According to DD-RSH-CAM with spin-orbit coupling, BaSi4O9 (space group P-6c2) has a calculated band-gap energy of 8.60 eV.
According to r²SCAN, TiNb12Sn3 (space group Pmmm) has a mean atomic volume of 18.5 A^3/atom.
At the HSE06 level, Pb2Lu2O7 (space group Fd-3m) shows a calculated direct band gap of 2.30 eV, a calculated SOC-corrected band gap of 2.25 eV, a ρ of 9.93 g/cm³ and a decomposition energy ΔEd (compound minus competing phases) of 48 meV/atom.
According to r2SCAN+rVV10, the (0001) surface of Sb2SiTe4 (space group R3m) has a surface formation energy of 0.16 J m⁻².
As measured, PbHfO3 (Pbam) has a volume of 14.10 Å³/atom (100 K, diffraction). According to r2SCAN+rVV10, PbHfO3 (space group R-3) has a mean atomic volume of 16.4 A^3/atom.
According to r²SCAN, Ti3Al7 (space group I4_1/amd) has a modulus of rigidity of 84 GPa and a Young's modulus of 204 GPa.
According to r²SCAN, La2MgCrO6 (space group P-1) has a ρ of 6.36 g/cm³, a decomposition energy ΔEd (compound minus competing phases) of -8 meV/atom and an atomisation energy per atom of 6.20 eV per atom.
According to r2SCAN+rVV10, BaLaTe4 (space group C2/m) has a heat of formation of -1.50 eV per atom.
At the r²SCAN level, Gd3CuO6 (space group Cmc2_1) shows a ρ of 7.61 g/cm³, a decomposition energy ΔEd (compound minus competing phases) of 75 meV/atom and an atomisation energy per atom of 6.21 eV per atom.
According to HSE06, n = 3 Ruddlesden-Popper Ca4Ti3O10 has a calculated band-gap energy of 4.02 eV.
According to r2SCAN+rVV10, Ni4Cu5 (space group I4/mmm) has a modulus of rigidity of 76 GPa and a Young's modulus of 202 GPa.
According to the study of a defect (r2SCAN, along one configuration coordinate), Si on the vanadium site in zircon-type LaVO4 has a defect Huang-Rhys factor S of 20.7 and a RT width of the acceptor PL band of 0.694 eV.
At the r²SCAN level, LiSrN (space group Pnma) shows a modulus of rigidity of 27 GPa and a Young's modulus of 71 GPa.
According to r²SCAN, the (211) facet of Ce3Te4 (space group I-43d) has a surface formation energy of 0.51 J m⁻².
According to HSE06, InAsTe3 (space group C2/m) has a calculated band-gap energy of 0.85 eV.
At the r²SCAN level, Y5Sn4 (space group Pnma) shows a heat of formation of -0.89 eV per atom.
In experiments on SnSe2 (P-3m1), the band gap is 1.0 eV. At the an optimally tuned hybrid with spin-orbit coupling level, 1T-SnSe2 shows a calculated band-gap energy of 1.26 eV.
According to r2SCAN+rVV10, the (11-20) surface of MgAl10O16 (space group R3m) has a surface formation energy of 2.23 J m⁻².
At the r²SCAN level, the (110) facet of CuGeAsTe (space group I2_12_12_1) shows a ΔE_ads of undissociated CH4 at the r²SCAN level of -0.07 eV.
According to r²SCAN, BaAg2Bi2 (space group P4/nmm) has a total magnetic moment per atom of 0.00 Bohr magnetons per atom.
According to r²SCAN, SrCo2Al9 (space group P6/mmm) has a heat of formation of -0.40 eV per atom.
According to r2SCAN+rVV10, Ca3La3Pt4 (space group R-3) has a calculated band-gap energy of 0.00 eV.
According to vdW-DF3-opt2, HgAl2S2 (space group R-3m) has a mean atomic volume of 24.2 A^3/atom.
At the r²SCAN level, RbSnIO6 (space group P6322) shows a total magnetic moment per atom of 0.00 Bohr magnetons per atom.